Computed values

(110) GaSn2Sb surface (space group I-42d), thickness t = 6.7 Å
functional: optB88-vdW
calculated band gap: 0.0 eV

H2Cd2O3 (space group P-3m1), sheet, layer count 1
functional: DFT-LDA
calculated band gap: 1.0 eV

(100) LaCuAuGe2 surface (space group I-4m2), thickness t = 10.7 Å
functional: HSE
calculated band gap: 0.0 eV

ScCuGa (space group Pnma)
functional: TM
calculated band gap: 0.0 eV

Zr3NbCu2 (space group P4/mmm)
functional: HSE12s
calculated band gap: 0.0 eV

AgAlSTe (space group Cc)
functional: RS-DDH
calculated band gap: 2.3 eV

(110) MgSc2Fe surface (space group P4/mmm), thickness t = 4.4 Å
functional: HSE
calculated band gap: 0.0 eV

(010) In4GaP4Sb surface (space group Imm2), thickness t = 8.4 Å
functional: HISS+SOC
calculated band gap: 1.3 eV

(100) ZnTa2O6 surface (space group Imm2), thickness t = 8.4 Å
functional: GGA-PBEsol
calculated band gap: 3.2 eV
observed: bulk ZnTa2O6 (Pbcn): band gap 4.36 eV

ordered InAs0.5Sb0.5 (space group Pmc21)
functional: LAK
calculated band gap: 0.2 eV
observed: InAs0.5Sb0.5 (alloy, zinc blende, F-43m): band gap 0.11 eV (film, 5 K, magneto-infrared transmission)

La4Se3S5 (space group P1)
functional: HSE
calculated band gap: 0.9 eV

α-quartz GeO2 (space group P3121), (10-11) surface, 13.8 Å film
functional: HISS
calculated band gap: 3.0 eV
observed: bulk GeO2 (hexagonal, quartz type, P3121): band gap 6.6 eV

RhAl2 (space group P-62m), (10-10) surface, 6.1 Å film
functional: MVS
calculated band gap: 0.0 eV

MgSnP, (10-11) film, about 8 Å thick (on the ordered crystal's own axes)
functional: HSE
calculated band gap: 0.0 eV

(001) Ti4NiAl7 surface (space group Immm), thickness t = 12.0 Å
functional: r²SCAN
calculated band gap: 0.0 eV

Mg5Ag4Cu (space group P4/mmm)
functional: HSE12s
calculated band gap: 0.0 eV

La3AuGa3Ge2 (space group P-62m), (10-10) surface, 18.9 Å film
functional: HISS
calculated band gap: 0.0 eV

(110) NiAu4Cu5 surface (space group P4/mmm), thickness t = 4.1 Å
functional: GGA-PBEsol
calculated band gap: 0.0 eV

Hf2NbCN2 (space group I4mm)
functional: rev-vdW-DF2
calculated band gap: 0.0 eV

(11-20) ordered AlAs0.25Sb0.75 surface (space group P3m1), thickness t = 10.6 Å
functional: HSEsol
calculated band gap: 1.6 eV

(101) ordered Mg0.8Zn0.2Y surface (space group P4/mmm), thickness t = 10.8 Å
functional: GGA-PBEsol
calculated band gap: 0.0 eV

Ag3PS3 (space group R3c)
functional: rSCAN
calculated band gap: 1.5 eV

(110) Ta8Ir surface (space group I4/mmm), thickness t = 6.8 Å
functional: r²SCAN
calculated band gap: 0.0 eV

(11-20) KNaGe2As2 surface (space group P3m1), thickness t = 7.6 Å
functional: HSE
calculated band gap: 1.0 eV

SrMg4Ge3 (space group P4/mmm)
functional: HSE03
calculated band gap: 0.0 eV

BaInAlTe4 (space group P4/nbm)
functional: HSE
calculated band gap: 1.7 eV

(10-10) ReO3 surface (space group P6/mmm), thickness t = 15.4 Å
functional: HSE12s+SOC
calculated band gap: 0.0 eV
observed: bulk ReO3 (Pm-3m): band gap 0 eV (a metal, no gap)

CoNiSi (space group Pnma)
functional: r²SCAN
calculated band gap: 0.0 eV

InAl5P2As4 (space group P1)
functional: HSE
calculated band gap: 1.9 eV

(010) Cu4ZnAl surface (space group C2/m), thickness t = 3.5 Å
functional: HSE
calculated band gap: 0.0 eV

Li4Sr4AsP3 (space group Pm)
functional: HSE
calculated band gap: 1.8 eV

(010) Ti3InN surface (space group C2/m), thickness t = 4.1 Å
functional: HSE
calculated band gap: 0.0 eV